| Crystal | Space group | System | Theory | Volume [Å³/atom] | measured |
|---|---|---|---|---|---|
| Mg4TeSe3 | P-43m | - | PET-OMat-S (machine-learned potential) | 29 | - |
| MoVS4 | No. 187 | - | rev-vdW-DF2 | 17 | - |
| Fe2CoPtNi4 | Pmm2 | +4.5% uniaxial strain along [010] | PBEsol | 11 | - |
| Ba2ZrSnO6 | Fm-3m | - | rSCAN | 14 | - |
| CdMn2Te3 | P-3m1 | - | PBE | 26 | - |
| SnGe3O8 | Cmmm | - | SevenNet-0 (machine-learned potential) | 10 | - |
| FePtPdNi | No. 47 | - | PBE | 14 | - |
| NiCu2Hg | P4/mmm | - | PBE | 14 | - |
| Al4P2AsSb | No. 111 | -1.2% uniaxial deformation along [110] | GFN1-xTB (tight binding) | 22 | - |
| Li2RhGa | No. 216 | -1.5% biaxial strain parallel to (001) | PET-OMat-S (machine-learned potential) | 13 | unstrained Li2RhGa (F-43m): volume 13.72 Å³/atom (diffraction) |
| WCrAlC | No. 186 | - | PBEsol | 12 | - |
| Ge3Si3N8 | No. 5 | -1% uniaxial deformation along [001] | PET-OMAD-S (machine-learned potential) | 10 | - |